Q: What does PBEsol give for PdMn2Ti3 (P4/mmm)?
A: The enthalpy of formation is -0.46 eV/atom.

Q: What does LDA give for BiInCdTe (R3m)?
A: The enthalpy of formation is -0.08 eV/atom.

Q: What does PBEsol give for PtSiCSn (Pmm2)?
A: The enthalpy of formation is 0.17 eV/atom.

Q: What does MACE-MPA-0 (machine-learned potential) give for SnCd4S5 (R-3m)?
A: The enthalpy of formation is -0.49 eV/atom.

Q: What does PBEsol give for ZnSi5 (Cmmm)?
A: The enthalpy of formation is 0.38 eV/atom.

Task: estimate the HSE06 result for GaAl5Ag12 (P-62m).
Answer: enthalpy of formation -0.07 eV/atom

Task: estimate the mBEEF result for Sc3S (R-3c) (remark: doubtful: it includes the strain energy of another functional's geometry).
Answer: enthalpy of formation -0.90 eV/atom

Task: estimate the r2SCAN+D3(BJ) result for Pt3ZrSe6Te2 (P3m1).
Answer: enthalpy of formation -0.71 eV/atom

Q: What does HSE06 give for TiHfSi2C4 (P3m1) (remark: doubtful: it includes the strain energy of another functional's geometry)?
A: The enthalpy of formation is -0.17 eV/atom.

Q: What does PET-MAD-S 1.6 (machine-learned potential) give for Al2InP2As (P3m1)?
A: The enthalpy of formation is -0.54 eV/atom.

Task: estimate the SevenNet-0 (machine-learned potential) result for Ca2CeIr (Cmcm).
Answer: enthalpy of formation -0.38 eV/atom

Task: estimate the r2SCAN result for PuGe2 (P6/mmm) (remark: not the ground state; doubtful: the cell isn't fully relaxed).
Answer: enthalpy of formation -0.48 eV/atom

Task: estimate the RPA@r2SCAN result for ZnCu2Sc (P4/mmm).
Answer: enthalpy of formation -0.18 eV/atom

Task: estimate the LDA result for MoPtCo6 (P4/mmm) (remark: doubtful: it includes the strain energy of another functional's geometry).
Answer: enthalpy of formation -0.02 eV/atom

Task: estimate the MS0 result for BaNiS2O8 (R-3).
Answer: enthalpy of formation -1.94 eV/atom

Task: estimate the OFR2 result for MoNb2AlC3 (R3m) (remark: doubtful: it includes the strain energy of another functional's geometry).
Answer: enthalpy of formation -0.27 eV/atom

Q: What does rev-vdW-DF2 give for Bi2BaO4 (R-3m)?
A: The enthalpy of formation is -1.81 eV/atom.

Task: estimate the r2SCAN result for Cu4Ag2Ni (R3m) (remark: doubtful: it includes the strain energy of another functional's geometry).
Answer: enthalpy of formation 0.14 eV/atom

Q: What does r2SCAN give for Na2Sb2SeS3 (R-3m) (remark: doubtful: the cell's symmetry or starting geometry may have kept it from a lower structure)?
A: The enthalpy of formation is -0.74 eV/atom.

Q: What does vdW-DF3-opt2 give for Y2Ag2In3 (C2/m) (remark: doubtful: it includes the strain energy of another functional's geometry)?
A: The enthalpy of formation is -0.37 eV/atom.

Task: estimate the PBEsol result for Co6Ta2B (Fm-3m) (spins ferromagnetic).
Answer: enthalpy of formation -0.36 eV/atom

Task: estimate the PET-MAD-S 1.6 (machine-learned potential) result for SnK2As2 (Ibam).
Answer: enthalpy of formation -0.54 eV/atom

Q: What does PBEsol give for CrSrF4 (I4/mcm) (spins ferromagnetic)?
A: The enthalpy of formation is -3.08 eV/atom.

Task: estimate the LDA result for Ti6CSe2 (C2/m) (remark: doubtful: it includes the strain energy of another functional's geometry).
Answer: enthalpy of formation -0.89 eV/atom

Task: estimate the r2SCAN+rVV10 result for Pt2Re2Se5Te3 (P3m1) (remark: doubtful).
Answer: enthalpy of formation -0.14 eV/atom

Q: What does LAK give for SbInO3 (Pnma) (remark: doubtful: it includes the strain energy of another functional's geometry)?
A: The enthalpy of formation is -1.66 eV/atom.

Q: What does HSE06 give for GaScY2N4 (Cmmm)?
A: The enthalpy of formation is -1.34 eV/atom.

Task: estimate the r2SCAN result for GaIr (Pnma).
Answer: enthalpy of formation -0.35 eV/atom
In the lab, GaIr (Pm-3m) shows a formation enthalpy of -86.6 kJ/mol, or -0.4488 eV/atom (298 K, direct synthesis calorimetry).

Q: What does SCAN give for MoTi2Ge2Si4 (C222) (remark: doubtful: it includes the strain energy of another functional's geometry)?
A: The enthalpy of formation is -0.44 eV/atom.

Task: estimate the PET-MAD-S 1.6+D3(BJ) (machine-learned potential) result for Na2CsPSe4 (I-42m).
Answer: enthalpy of formation -0.96 eV/atom

Task: estimate the PBEsol result for Sc3HfBe8 (Fmmm).
Answer: enthalpy of formation -0.07 eV/atom

Task: estimate the PBEsol result for HgCu2GeSe2Te2 (C2).
Answer: enthalpy of formation -0.15 eV/atom